1. orthorhombic PdNiGeSi (Pmn21, no. 31), -1% biaxial strain in the (100) plane: PBE unit-cell parameter a 3.398 Å, lattice parameter b 5.670 Å, c-axis length 5.986 Å, ρ 7.656 g cm⁻³, mean nearest-neighbour distance 2.405 Å, shortest center-to-vertex distance in the Pd coordination polyhedron 2.449 Å
2. BaBiO2Br (I4mm), +2% uniaxial strain along [110]: PBEsol+D3(BJ) strain energy 2.905 meV/atom, uniaxial stress (tension positive) 2.180 GPa
3. calcium oxide, 2D sheet: SCAN ionization potential 4.0 eV
4. orthorhombic Ti2WNbRu4 (Pmmm, no. 47): PBE computed band-gap energy 0.0 eV
5. trigonal YScAlN3 (P3m1, no. 156): PBEsol Voigt–Reuss–Hill shear modulus 122.5 GPa, isotropic Young's modulus in the Voigt–Reuss–Hill (VRH) scheme 305.9 GPa, C11 371.8 GPa, C12 131.6 GPa, C13 97.83 GPa
6. orthorhombic NiAl2 (Immm, no. 71), +2.4% shear strain between [010] and [001]: PBE electronic DOS in a window of about ±0.2 eV centered on the Fermi energy 0.269 states/eV per atom, average vF 7.653 10⁵ m/s, strain energy 2.615 meV/atom, tangential stress 2.591 GPa
7. orthorhombic potassium trisulfide (Cmc21, no. 36): PBE volume per atom 28 Å^3/atom [observed: volume 27.08 Å³/atom (diffraction)]
8. hexagonal Ba2Li2CS (P-6m2, no. 187): r²SCAN ρ 4.197 g cm⁻³, mean nearest-neighbour distance 2.610 Å, unit-cell parameter a 4.174 Å, c-axis length 8.725 Å, average distance from the Li site to its 3 nearest neighbors 2.410 Å
9. bismuth sulfide, 2D sheet: HSE06@PBE computed band-gap energy 1.7 eV
10. orthorhombic MgZnO2 (Pmn21, no. 31): PBEsol (remark: doubtful: it includes the strain energy of another functional's geometry) formation enthalpy -2.0 eV atom⁻¹
11. monoclinic Sc5Al2P7 (C2/m, no. 12), +1% biaxial strain in the (010) plane: LAK electronic DOS in a window of about ±0.4 eV centered on the Fermi energy 0.083 states/eV per atom
12. tetragonal AlZr2NbO8 (I-4, no. 82), -3% uniaxial strain along [001]: PBEsol volume per atom 10 Å^3/atom
13. orthorhombic Sn2NF4Br (Pmmm, no. 47): LDA electronic DOS in a window of about ±0.2 eV centered on the Fermi energy 0.653 states/eV per atom
14. monoclinic Mo2PtNi (P2/m, no. 10): optB88-vdW electronic DOS in a window of about ±0.2 eV centered on the Fermi energy 1.058 states/eV per atom, average vF 4.395 10⁵ m/s
15. Ba3MgP2O (P4/mmm): PBE volume per atom 33 Å^3/atom
16. hexagonal strontium zirconium selenide (P63/mmc, no. 194): TPSS (remark: doubtful) electronic DOS in a window of about ±0.2 eV centered on the Fermi energy 0.180 states/eV per atom
17. tetragonal Y2ScAlO6 (I4/m, no. 87): PBEsol (remark: doubtful) reciprocal of the direction-averaged inverse hole effective mass 1.050 mₑ
18. trigonal Sn2Hg3Zn3S8 (P3m1, no. 156): PET-OMAD-S (machine-learned potential) formation enthalpy -0.4 eV atom⁻¹
19. cubic Fe3Co8Si5 (Pm-3m, no. 221): PBE unit-cell parameter a 5.611 Å
20. cubic W6PtAl (Pm-3, no. 200): LAK (remark: doubtful: it includes the strain energy of another functional's geometry) formation enthalpy 0.0 eV atom⁻¹
21. orthorhombic GeSiCSn (Pmm2, no. 25): PBE electronic DOS in a window of about ±0.2 eV centered on the Fermi energy 0.287 states/eV per atom, average vF 8.115 10⁵ m/s
22. PtPdGeSi (Pm): PBE formation enthalpy -0.5 eV atom⁻¹
23. trigonal K2PdC2 (P-3m1, no. 164), -1.5% biaxial strain in the (10-10) plane: PET-OMAD-S (machine-learned potential) volume per atom 23 Å^3/atom
24. sperrylite (platinum diarsenide): PBE longitudinal acoustic velocity (polycrystalline average) 4.880 km/s, aggregate shear-wave velocity VS 2.827 km/s, θD from the mean sound velocity 353.0 K [observed: Debye temperature 325 K (approximate)]
25. monoclinic Ge7Si5 (Cm, no. 8), -3.6% biaxial strain in the (001) plane, other dimensions held: PBEsol (remark: doubtful) strain energy 37.45 meV/atom
26. monoclinic Ti2N2O (Cc, no. 9): PBE effective mass of electrons 1.36 mₑ
27. hexagonal WHfS4 (P-6m2, no. 187): rev-vdW-DF2 electronic DOS in a window of about ±0.2 eV centered on the Fermi energy 0.222 states/eV per atom
28. trigonal Al2PAs (P3m1, no. 156): r2SCAN+D4 computed band-gap energy 2.0 eV
29. orthorhombic Ga3PAs2 (Imm2, no. 44), -0.75% uniaxial strain along [001]: PBE volume per atom 23 Å^3/atom
30. tetragonal BaNbAg2Sb4 (P4mm, no. 99): LDA electronic DOS in a window of about ±0.2 eV centered on the Fermi energy 0.382 states/eV per atom
31. orthorhombic CoAgCu (Imm2, no. 44), at 6 GPa: MACE-MPA-0 (machine-learned potential) volume per atom 13 Å^3/atom
32. cubic TiCoBi (F-43m, no. 216), on the lattice of ZrCoBi: PBEsol effective mass of electrons 2.28 mₑ